DFT results

TaWRu2 [Pmmm] by MACE-MPA-0 (machine-learned potential) -> heat of formation -0.07 eV/atom
polar orthorhombic zirconium dioxide by DFT-PBE (remark: doubtful: it includes the strain energy of another functional's geometry) -> heat of formation -3.43 eV/atom; vs observed: ZrO2 (phase not stated): formation enthalpy -1098 kJ/mol (298.15 K)
SrCaZr2O6 [P4/mmm] by DFT-PBEsol (remark: doubtful: it includes the strain energy of another functional's geometry) -> heat of formation -3.37 eV/atom
FeSnN2 [P3m1] by DFT (LDA) -> heat of formation -0.08 eV/atom
Al4TeSe2S [P3m1] by PBE+D3(BJ) -> heat of formation -0.59 eV/atom
TaMo3N2 [C2/m] by r2SCAN+rVV10 -> heat of formation -0.57 eV/atom
ordered PtS0.5Se1.5 [P-3m1], P-3m1 site ordering, fraction of unlike pairs = 12% by PBE+D3(BJ) -> heat of formation -0.39 eV/atom
CrSb2F12 [P-1] by r2SCAN+rVV10 -> heat of formation -2.57 eV/atom
CaZnO2 [R-3m] by MACE-MPA-0 (machine-learned potential) -> heat of formation -2.23 eV/atom
NbTi3O8 [Pmm2] by DFT-r2SCAN -> heat of formation -3.14 eV/atom
BAlSbAs [Cm] by DFT (LDA) (remark: doubtful: it includes the strain energy of another functional's geometry) -> heat of formation 0.12 eV/atom
In3O4Cl [P4/mmm] by DFT-PBEsol -> heat of formation -1.26 eV/atom
LiNi3Cu3Sn [Amm2] by AM05 -> heat of formation -0.05 eV/atom
Ca3Ni3In [Pnma] by DFT-PBE -> heat of formation -0.21 eV/atom
TiIrSi4 [R-3m] by DFT-PBE -> heat of formation -0.36 eV/atom
CrNbCSi [R3m] by DFT-PBEsol -> heat of formation -0.29 eV/atom
Mg2HgIn2Si [Pm] by DFT (LDA) -> heat of formation -0.08 eV/atom
PtNi3Ge2Si2 [Pm] by DFT-r2SCAN (remark: doubtful: it includes the strain energy of another functional's geometry) -> heat of formation -0.40 eV/atom
NaAlSSe [R3m] by DFT (LDA) -> heat of formation -0.97 eV/atom
HfSiO4 [P-6m2] by DFT-PBEsol -> heat of formation -3.04 eV/atom; vs observed: HfSiO4 (I41/amd): formation enthalpy -2050 kJ/mol (powder, 298 K, drop solution calorimetry)
LaYTi2O6 [P-3m1] by DFT-PBEsol (remark: doubtful: it includes the strain energy of another functional's geometry) -> heat of formation -3.30 eV/atom
W3Nb [Pm-3m] by DFT-PBE -> heat of formation 0.49 eV/atom
In3P2As [P3m1] by DFT (LDA) -> heat of formation -0.21 eV/atom
ordered Sn0.5Ge0.5Se2 [P-3m1] by vdW-DF-C09 -> heat of formation -0.27 eV/atom